{"compound": "La2TaN3O", "space_group": "Immm", "system": "(100) surface, 5.9 Å film", "method": "HISS", "remark": "doubtful: it includes the strain energy of another functional's geometry", "E_surf [J/m²]": 1.65}
{"compound": "Sc₃Sb₂S", "space_group": "P3̄m1", "system": "(112̄0) surface plane, 3.9 Å thin film", "method": "r2SCAN", "E_surf [J/m²]": 0.87}
{"compound": "MgTiZn₂", "space_group": "Fm3̄m", "system": "(110) surface plane, 11.1 Å thin film", "method": "r2SCAN", "E_surf [J/m²]": 1.31}
{"compound": "Nb₄N₅", "space_group": "I4/m", "system": "O dopant on a N site (5-fold site), 1-in-20 replacement", "method": "MS-B86bl", "N(E) within ~0.4 eV of E_F [states/eV per atom]": 0.246}
{"compound": "NiAl₅", "space_group": "P3̄m1", "system": "(112̄0) surface plane, 8.4 Å thin film", "method": "r2SCAN", "N(E) within ~0.2 eV of E_F [states/eV per atom]": 0.413}
{"compound": "In2GaAlP4", "space_group": "I-42m", "system": "Si substituting for Al, 1 in 4", "experiment": "undoped Al0.25Ga0.25In0.5P (alloy, F-43m): band gap 2.25 eV (disordered alloy, at direct-indirect crossover composition)", "method": "PBEsol", "calculated largest gap near E_F [eV]": 1.052, "calculated E_gap (HOMO-LUMO) [eV]": 0.000}
{"compound": "cubic Cu₃N", "experiment": "volume 13.87 Å³/atom (diffraction)", "method": "MACE-MPA-0 (machine-learned potential)", "average volume per atom [Å³ per atom]": 13.9}
{"compound": "TiNbSe", "space_group": "P4/nmm", "method": "r2SCAN+rVV10", "N(E) within ~0.2 eV of E_F [states/eV per atom]": 0.568}
{"compound": "double perovskite Sr2AlTaO6", "space_group": "Fm-3m", "system": "Bi substituting for Al, 1 in 4", "method": "PBEsol", "remark": "doubtful: two programs disagree under PBEsol", "substitution energy E_sub [eV]": 7.97}
{"compound": "K₂HgGeI₆", "space_group": "R3", "system": "Au dopant on a Hg site, 1-in-4 replacement", "method": "r2SCAN", "substitution energy E_sub [eV]": 1.37}
{"compound": "MgHfNiZn", "space_group": "F4̄3m", "method": "PET-OMat-S (machine-learned potential)", "formation enthalpy [eV per atom]": -0.26}
{"compound": "Cd₂Pt₃Si", "space_group": "R3̄m", "method": "r2SCAN", "lattice constant a [Å]": 5.531, "c [Å]": 11.35, "D_calc [g/cm3]": 13.88, "mean nearest-neighbor separation [Å]": 2.580, "mean bond length at the Cd site for 16-fold coordination [Å]": 3.108}